Calculated properties

## PbSnS2 (P4/mmm)
revTPSS results
mean atomic volume: 25.5 Å^3/atom

## ZrS (F-43m)
DFT-r2SCAN results
mean atomic volume: 23.5 Å^3/atom
experimental value: ZrS (P4/nmm): volume 19.88 Å³/atom (diffraction)

## BaZrGeO5 (C2/c)
MACE-MPA-0 (machine-learned potential) results
mean atomic volume: 15.6 Å^3/atom

## Mn2GdSi2 (I4/mmm), (001) in-plane biaxial strain of +1.6%
DFT-PBEsol results
mean atomic volume: 15.6 Å^3/atom

## Rh (Fm-3m)
r2SCAN-L results
mean atomic volume: 14.0 Å^3/atom
experimental value: volume 13.75 Å³/atom (diffraction)

## zircon-type VBiO4
DFT-r2SCAN results
mean atomic volume: 14.4 Å^3/atom
experimental value: volume 14.63 Å³/atom (diffraction)

## Al6Si5 (R-3c), -1% uniaxial strain along [0001]
TPSS results
mean atomic volume: 19.1 Å^3/atom

## BiSb3Te3 (R-3m)
optPBE-vdW results
mean atomic volume: 34.6 Å^3/atom

## ZnCaTeSO8 (P3m1)
PET-OMat-S (machine-learned potential) results
mean atomic volume: 14.7 Å^3/atom

## Ga6PtCa (P4/mmm), (001) in-plane biaxial strain of -1%
PET-OMAD-S (machine-learned potential) results
mean atomic volume: 18.5 Å^3/atom

## NiSeO4 (Cmcm)
DFT-HSE06 results
remark: not the ground state
mean atomic volume: 11.9 Å^3/atom
experimental value: volume 11.58 Å³/atom (diffraction)

## CoFeBi2O8 (Cmmm)
DFT-PBEsol results
mean atomic volume: 11.7 Å^3/atom